NbScSi$_4$Zr$_4$ [P4/m] was studied in MS1, where its density of states within about 0.2 eV of the Fermi energy equals 0.725 states/eV per atom.

B1 aluminium nitride (biaxial ε$_∥$ = -1.5%, (111) plane) was studied in PET-OMAD-S+D3(BJ) (machine-learned potential), where its average volume per atom equals 7.9 A^3/atom. In the lab, unstrained AlN (P63mc) shows a volume of 10.43 Å³/atom (diffraction).

InTa$_3$ [P4/mmm] (+0.8% [001] uniaxial strain) was studied in SCAN, where its calculated E$_{gap}$ equals 0.00 eV.

LaInSi2 [P-3m1] was studied in PBEsol, where its C$_{33}$ equals 103.0 GPa, its C$_{44}$ equals 37.32 GPa, its polycrystalline Poisson's ratio ν (Hill average) equals 0.295, its v$_L$ (polycrystal) equals 4.587 km s⁻¹, its aggregate shear-wave velocity V$_S$ equals 2.473 km s⁻¹ and its Debye temperature from elastic constants equals 289.5 K.